Computed values

Within DFT-PBEsol, CaNiBr6 in R-3 is found to have a mean atomic volume of 26.2 Å³ per atom. Within DFT-HSE06, PdCu2In2 intermetallic in R-3m, #166 is found to have a mean atomic volume of 16.4 Å³ per atom. Within MACE-MPA-0 (machine-learned potential), MnFe14Al intermetallic in Cmmm, #65 (under uniaxial strain of +1% in the [001] direction) is found to have a mean atomic volume of 11.8 Å³ per atom. Ag8Ge in I4/mmm was studied in DFT-PBEsol, where its mean atomic volume equals 16.7 Å³ per atom. C10H10Br6IN2P in C2/m, #12 was studied in rVV10, where its mean atomic volume equals 16.0 Å³ per atom. W in Fd-3m, #227 was studied in DFT-PBEsol, where its mean atomic volume equals 16.4 Å³ per atom. In experiments on W (Im-3m), the volume is 15.85 Å³/atom (diffraction). Rh4Sb4SeS3 in R3, #146 (+3% (0001) biaxial strain) was studied in DFT-HSE06, where its mean atomic volume equals 19.2 Å³ per atom. zinc lithium gallium selenide (Zn2LiGaSe4) in Amm2, #38 was studied in DFT-PBEsol, where its mean atomic volume equals 22.7 Å³ per atom. Within DFT-PBEsol, La3Cu2Sn4 intermetallic in C2/m, #12 is found to have a mean atomic volume of 25.6 Å³ per atom. Within DFT-r2SCAN, NaHSe in P21/m is found to have a mean atomic volume of 19.3 Å³ per atom. Within EAM (force field), Fe5CoPt6 intermetallic in Immm, #71 is found to have a mean atomic volume of 12.8 Å³ per atom. ruthenium gallium germanide (Ru8GaGe2) in Immm, #71 was studied in PET-OMat-S (machine-learned potential), where its mean atomic volume equals 14.3 Å³ per atom.